When a (11-20) slab of w-boron nitride (7.7 Å film) is calculated with GGA-PBE, the average nearest-neighbor distance is 1.500 Å, the distance between the top and bottom atomic planes of the slab is 6.300 Å and the shortest interatomic distance d_min is 1.418 Å.
We ran DFT-LDA on YSc2N3 (yttrium scandium nitride) (space group No. 164) and found that its mean atomic volume is 11.9 Å^3/atom.
We ran PW91 on a (110) slab of MnFePdSi (manganese iron palladium silicide) (space group No. 216) (4.1 Å film) (remark: doubtful: it includes the strain energy of another functional's geometry) and found that its surface formation energy is 1.50 J/m2.
We ran PBE+D3(BJ) on a two-dimensional crystal of BiSb3Te6 (space group No. 8) (3 layers) and found that its E_vac − E_CBM is 4.34 eV.
We ran GGA-PBEsol on a neutral interstitial H atom in ordered Si2.5Ge1.5C (space group No. 160) (30-atom cell, from the pure elements) and found that its E_f is -0.17 eV.
We ran GGA-PBEsol on gamma-MoC (space group P-6m2) and found that its electronic DOS in a window of about ±0.4 eV centered on the Fermi energy is 0.222 states/eV per atom.
We ran DFT-LDA on the (010) surface of alpha-V2O5 (space group Pmmn) (11.6 Å film) and found that its calculated direct gap E_g,dir is 1.298 eV. Experimentally, bulk V2O5 (Pmmn) has a smallest direct gap of 2.3 eV (powder, diffuse reflectance).
When a (100) slab of intermetallic Zn2Al5 (space group No. 12) (9.4 Å film) is calculated with MACE-MPA-0 (machine-learned potential), the surface formation energy is 0.73 J/m2.
We ran GGA-PBEsol on substitutional Al on the Zn site (site 1 of 2) in ordered Mg0.2Zn0.8O (space group No. 12) (1 in 12) and found that its cell length a is 9.970 Å, its unit-cell edge length b is 3.006 Å, its lattice parameter c is 7.398 Å, its average distance from the dopant site to its 6 nearest neighbors is 1.971 Å and its relative change in volume per atom is 0.865 %.
We ran PBE+D3(BJ) on a neutral Ga vacancy in hexagonal gallium(II) sulfide (32-atom cell) (remark: doubtful: the moment doesn't fit the electron count, so bands are partly filled on this k-mesh) and found that its net spin magnetization integrated over the cell is 0.818 Bohr magnetons and its largest atomic spin magnetic moment is 0.085 Bohr magnetons.
When hcp cobalt (space group No. 194) is calculated with GGA-PBEsol, the electronic DOS in a window of about ±0.4 eV centered on the Fermi energy is 0.962 states/eV per atom and the largest atomic spin magnetic moment is 1.655 Bohr magnetons. When Co (P63/mmc) is measured, the ordered moment is 1.71 μB (powder, for Co).
When gallium arsenide is calculated with GGA-PBE, the E_form is -0.35 eV atom⁻¹. Experimentally, GaAs (F-43m) has a formation enthalpy of -71 kJ/mol (298 K).